compound & symmetry & case & functional & remark & result & expt. \\
\hline
V3O4 & Fd-3m & +2.4% biaxial strain in the (001) plane & HSE & - & calculated bandgap energy 0.00 eV & - \\
tetragonal Ba2HfPbO6 & P4/mmm & +0.75% (001) biaxial strain & HSE06@PBE & - & calculated minimum direct band gap 2.216 eV & - \\
hexagonal V2CP & P6_3/mmc & cell parameters taken from Nb2CP & r²SCAN & - & average nearest-neighbor distance 2.301 Å; average distance from the V site to its 3 nearest neighbors 2.193 Å & - \\
pyrochlore Y2Mn2O7 & - & opposite spins on successive (001) layers & GGA-PBEsol & - & largest on-site spin moment 2.699 μB; energy referenced to the solution from a ferromagnetic initial guess -3.73 meV per Mn atom & - \\
hexagonal Co6ZrSiGe5 & P-6m2 & ε_[1-100] = +0.5%, uniaxial & GGA-PBEsol & - & DOS within ~0.4 eV of EF 0.716 states/eV per atom; ΔE vs. the undeformed cell 0.242 meV per atom; uniaxial tensile stress (negative in compression) 1.419 GPa & - \\
monoclinic Sn4SSe7 & Pm & - & r2SCAN+rVV10 & doubtful: it includes the strain energy of another functional's geometry & formation enthalpy -0.21 eV per atom & - \\
tetragonal HfTaCN & P4/mmm & - & GGA-PBE & - & calculated bandgap energy 0.00 eV & - \\
rhombohedral InAlPSb & R3m & -2% (0001) biaxial strain & r²SCAN & - & ΔE vs. the undeformed cell 9.478 meV per atom; average in-plane stress (tensile positive) -2.837 GPa & - \\
monoclinic CoPt2Cu & P2/m & - & EAM (force field) & - & Hill shear modulus 59.05 GPa; E_Hill 162.1 GPa; Voigt-Reuss-Hill Poisson ratio ν_VRH 0.373; isotropic aggregate VP 4.197 km s⁻¹; shear sound speed (polycrystalline) 1.889 km s⁻¹; elastic Debye temperature θD 270.7 K & - \\
HfN & P-6m2 & - & GGA-PBEsol & - & K0 255 GPa & HfN (rock salt, Fm-3m): bulk modulus 306 GPa (from single-crystal elastic constants) \\
tetragonal IrRh2Al & P4/mmm & cell parameters taken from IrCo2Al & GGA-PBEsol & - & average nearest-neighbor distance 2.485 Å; average distance from the Rh site to its 12 nearest neighbors 2.561 Å & - \\
trigonal InGaPAs & P3m1 & - & DFT-LDA & - & atomic volume 23.5 Å^3/atom & - \\
SeMoO6 & P4/mmm & at 7.5 GPa & GGA-PBEsol & - & cell length a 3.684 Å; c-axis length 7.268 Å; mass per unit volume 4.561 g/cm^3; average nearest-neighbor distance 1.814 Å; average distance from the Se site to its 6 nearest neighbors 1.817 Å & - \\
bismuth sulphide (Bi2S3) & - & free-standing 2D crystal & GGA-PBE & - & formation enthalpy -0.35 eV per atom & - \\
rhombohedral AlGa3O6 & R3 & +1% (0001) biaxial strain & PBE+D3 & - & hole eff. mass (directional harmonic avg.) 1.658 m0; ΔE vs. the undeformed cell 2.771 meV per atom; average in-plane stress (tensile positive) 4.549 GPa & - \\
trigonal In4TeSeS2 & P3m1 & - & DFT-LDA & doubtful: it includes the strain energy of another functional's geometry & formation enthalpy -0.45 eV per atom & - \\
monoclinic HfGe3O8 & C2/m & - & GGA-PBEsol & - & atomic volume 10.1 Å^3/atom & - \\
cubic BaIn & Pm-3m & - & GGA-PBEsol & without LO-TO splitting & maximum zone-center phonon frequency (no LO-TO splitting) 94 cm^-1 & - \\
orthorhombic Ag2CuIn & Pmm2 & - & GGA-PBEsol & - & DOS within ~0.2 eV of EF 0.341 states/eV per atom & - \\
monoclinic PbCd5S2Se4 & Cm & - & MACE-MPA-0 (machine-learned potential) & - & formation enthalpy -0.58 eV per atom & - \\
rutile GeO2 & P42/mnm & +2% biaxial strain in the (001) plane & revTPSS & - & atomic volume 9.6 Å^3/atom & unstrained GeO2 (P42/mnm): volume 9.26 Å³/atom (diffraction) \\
Ag & R-3m & - & WC & - & DOS within ~0.2 eV of EF 0.284 states/eV per atom; average Fermi velocity 12.91 10⁵ m/s & - \\
tetragonal elemental tin (Sn) & P4_32_12 & - & GGA-PBE & - & atomic volume 31.7 Å^3/atom & Sn (I41/amd): volume 27.06 Å³/atom (298 K, diffraction) \\
orthorhombic Fe2PtNi & Cmmm & -3% biaxial strain in (010), no Poisson relaxation & GGA-PBEsol & - & net magnetization 1.54 μB per atom & - \\